Computed values

formula, symmetry, observed, functional, volume per atom [Å³/atom]
WB₄, #194, -, r2SCAN+D4, 8.2
P2Se5, P21/c, "volume 26.97 Å³/atom (295 K, diffraction)", LDA, 23.3
Ba4Ge3S9Cl2, P63, "volume 27.96 Å³/atom (293 K, diffraction)", PBE, 29.4
α-PbAlO₄B, -, volume 11.33 Å³/atom (diffraction), r2SCAN0, 11.4
SnGa₄Ba₄Se₁₂, #114, "volume 28.69 Å³/atom (153 K, diffraction)", LAK, 30.8
La3Te4, I-43d, volume 31.88 Å³/atom (diffraction), PBE0, 32.1
NaYbS2, R-3m, "volume 21.68 Å³/atom (293 K, diffraction)", PBE, 22.6
tetragonal KN3, I4/mcm, volume 16.62 Å³/atom (diffraction), revPBE, 19.2